According to HSE, 6H-Ba3SrTa2O9 has a cell volume per atom of 16.6 Å³ per atom. Experiment gives it a volume of 16.35 Å³/atom (diffraction).
According to HSE, tetragonal MgPb4SSe4 in #87 (+1% equibiaxial strain in (001), other strain components zero) has an effective mass of electrons of 0.21 m_e.
According to r²SCAN, Mn2FePt9 in P-3m1 has a heat of formation of -0.45 eV per atom.
At the GGA-PBEsol level, rhombohedral In2Al5As4P3 in #160 shows an effective mass of electrons of 0.35 m_e.
At the HSE12s level, tetragonal URh2Ge2 in #139 (under uniaxial strain of +1.6% in the [100] direction) shows a net magnetization of 0.00 μ_B/atom.
According to GGA-PBEsol, MnIrNiAl in Pmmm has a cell volume per atom of 12.8 Å³ per atom.
According to PBEsol+DMFT, tetragonal TaNbCo4Mo2 in #115 has a long-time d-shell moment in the paramagnet (maximum over sites) of 0.324 Bohr magnetons, a maximum instantaneous local moment of a d shell of 1.735 Bohr magnetons and a QP mass enhancement of 1.350.
At the r²SCAN level, tetragonal FeZrF6 in #123 (ordered P4/mmm structure with 67% unlike-atom pairs) shows a density of 3.176 g cm⁻³ and a mean nearest-neighbour distance of 2.007 Å.
According to rSCAN, rhombohedral Ag6BiPS6 in #146 has an effective mass of electrons of 0.43 m_e.
At the rSCAN level, Ba2Cu2PAs in P-6m2 shows a density of states within about 0.2 eV of the Fermi energy of 0.107 states/eV per atom.
According to OFR2, Bi3Se3O in P63/m (remark: doubtful) has a density of states within about 0.4 eV of the Fermi energy of 0.309 states/eV per atom.
According to LDA, tetragonal Ce2CoNiN in #123 has a net magnetization of 0.00 μ_B/atom.
According to PET-OMat-S (machine-learned potential), tetragonal Co3Ga in #139 has a cell volume per atom of 11.4 Å³ per atom.
According to GGA-PBEsol, Al2PbZrO6 in R3 (R3 order with 23% unlike pairs) has a cell volume per atom of 11.2 Å³ per atom.
According to PET-OMat-S (machine-learned potential), tetragonal MgPdAu6 in #139 (ε_biax = -1.6% in the (001) plane) has a cell volume per atom of 17.3 Å³ per atom.
According to HSE, cubic Mn4FeRu3Ni4Sn4 in #215 has a cell volume per atom of 14.5 Å³ per atom.